Simulation summary

Compound  Space group  System  Theory  Remark  Result  experimental value
rhombohedral Sc4PdNi2Cu  R-3m, No. 166  [0001]–[1-100] shear strain: +3%  PBEsol  -  density of electronic states g(E) within roughly 0.2 eV on either side of the Fermi level 0.665 states/eV per atom; energy difference ΔE with respect to the unstrained lattice 2.225 meV per atom; shearing stress (τ) 1.456 GPa  -
Be2Zn2Se3Te  R3m  -  PET-MAD-S 1.6 (machine-learned potential)  -  V/N 21.3 Å3/atom  -
CdCl2  P-3m1  -  rev-vdW-DF2  doubtful: two programs disagree under rev-vdW-DF2  phonon thermal conductivity along the c-axis at 300 K 0.722 W/mK  -
Ru3IrGeSi3  R3  -  N12  -  density of electronic states g(E) within roughly 0.2 eV on either side of the Fermi level 0.629 states/eV per atom  -
orthorhombic ordered Ba0.5Sr0.5O2  Cmmm, No. 65  (100) in-plane biaxial strain of +0.5%  LDA  -  static dielectric constant ε0 19.7  -
tetragonal MnRh2Al3  P4/mmm, No. 123  (001) in-plane biaxial strain of -0.75%  HSE06  -  V/N 13.6 Å3/atom  -
cubic ReO3  Pm-3m, No. 221  +1% uniaxial deformation along [111]  r²SCAN+D3(BJ)-ATM  -  calculated E_gap 0.00 eV  unstrained ReO3 (Pm-3m): band gap = 0 eV (a metal, no gap)
tetragonal Sc2Ru4ZnGa  P4/mmm, No. 123  -  PBEsol  -  E_form -0.28 eV per atom  -
hexagonal Cd2MgS3  P63mc, No. 186  -  r²SCAN+D4  -  calculated E_gap 2.17 eV  -
WCo3Al2  P4/mmm  -1.5% biaxial strain in the (001) plane  PBEsol  -  calculated E_gap 0.00 eV  -
trigonal KBiS2  P-3m1, No. 164  -  r²SCAN  -  cell length a 4.096 Å; c lattice constant 7.589 Å; D_calc 4.702 g cm⁻³; average nearest-neighbor distance 2.947 Å  -
tetragonal Au5Pt3  P4/mmm, No. 123  -  PBEsol  -  E_form 0.04 eV per atom  -
rhombohedral BaIrAs2  R-3m, No. 166  -  N12  doubtful: it relaxed to a cell whose proportions differ from the given one's by over 8%  density of electronic states g(E) within roughly 0.2 eV on either side of the Fermi level 0.385 states/eV per atom; average vF 6.050 10⁵ m/s  -
monoclinic Ca2N2S  C2/c, No. 15  +0.8% uniaxial deformation along [010]  LDA  -  density of electronic states g(E) within roughly 0.2 eV on either side of the Fermi level 0.515 states/eV per atom  -
rhombohedral Ag4CaSb2  R-3m, No. 166  -  PBEsol  -  density of electronic states g(E) within roughly 0.2 eV on either side of the Fermi level 0.172 states/eV per atom; Hill shear modulus 16.65 GPa; VRH Young's modulus 46.01 GPa; c11 130.6 GPa; c12 61.43 GPa; c13 36.50 GPa  -
monoclinic AlNbO4  -  -  HSEsol  -  calculated E_gap 5.05 eV  -
Zr3Zn2In  P4/mmm  -  rev-vdW-DF2  -  density of electronic states g(E) within roughly 0.4 eV on either side of the Fermi level 0.812 states/eV per atom  -
orthorhombic Lu2AlSi2  Immm, No. 71  -  HSE06  without LO-TO splitting  top zone-centre optical mode 392 cm-1  -
Heusler TiCo2Ge  -  -  PBEsol  -  min. optical phonon freq. at Γ (imag. as negative) 215.2 cm-1  -
trigonal BaZnOSe  P3m1, No. 156  -  r²SCAN+rVV10  doubtful  direction-averaged hole mass mh (harmonic mean) 0.952 mₑ  -
triclinic Sc4La3BiO12  P1, No. 1  -  PBEsol  -  polycrystalline longitudinal elastic wave velocity vl 5.987 km s⁻¹; transverse wave speed cT in a polycrystalline solid 3.357 km s⁻¹; elastic-constant Debye temperature TD 470.7 K  -
monoclinic PbSnO3  C2/m, No. 12  -  r²SCAN+rVV10  without LO-TO splitting  top zone-centre optical mode 641 cm-1  -
tetragonal TaNbCo6Al4  I4/mmm, No. 139  (001) in-plane biaxial strain of -1.5%  r²SCAN  -  cell length a 3.878 Å; c lattice constant 19.00 Å; D_calc 8.547 g cm⁻³; average nearest-neighbor distance 2.464 Å; shortest Ta–X distance (X in the first shell) 2.664 Å; d_max from Ta to its first coordination shell 2.742 Å  -
tetragonal Fe5NiGa2  I4/mmm, No. 139  -  HSE06  -  V/N 12.9 Å3/atom  -